Computed values

According to r2SCAN, Ga4ZnNi4Co3 [Pmma, #51] has a volume of 11.7 Å³/atom.
According to r2SCAN+rVV10, BiO2 [P4/m] has a volume of 19.4 Å³/atom. Measurements on BiO2 (P21/m) find a volume of 23.80 Å³/atom (298 K, diffraction).
According to r2SCANh, TcMo7Zn23CuN32 [P1, #1] has a volume of 12.0 Å³/atom.
At the r2SCAN level, Pt2YSr [Pmmn, #59] shows a volume of 24.3 Å³/atom.
According to r2SCAN+rVV10, ScSm2Ba3Li3O9 [C2/c, #15] has a volume of 14.4 Å³/atom.
According to r2SCAN, ZnCaO2 [Pnma, #62] has a volume of 11.9 Å³/atom.
According to HSE06+D3, Zn2Cd2Te3Se [C2, #5] has a volume of 28.9 Å³/atom.
At the r2SCAN level, NpY3Ge3 [R3c, #161] shows a volume of 25.1 Å³/atom.
According to r2SCAN, Ti8O15 [C2/m] has a volume of 11.4 Å³/atom. When Ti8O15 (P-1) is measured, the volume is 10.51 Å³/atom (diffraction).
At the r2SCAN level, Ba3Hg(PF6)8 [Amm2] shows a volume of 15.1 Å³/atom.
At the PBEsol level, Ru2Tm3La2 [P-1, #2] shows a volume of 25.5 Å³/atom.
According to r2SCAN, AlYN2 [Fdd2, #43] has a volume of 12.7 Å³/atom.
At the r2SCAN level, Ru2Sc3BaGe [P4/nmm, #129] shows a volume of 21.8 Å³/atom.
According to HSE06, NiBi2O6 [P42/mnm, #136] has a volume of 12.4 Å³/atom.
At the r2SCANh level, Zn12Mg4LaKN12 [P312, #149] shows a volume of 11.7 Å³/atom.
At the HSE06 level, Zn3BeS4 [R3m] shows a volume of 18.6 Å³/atom.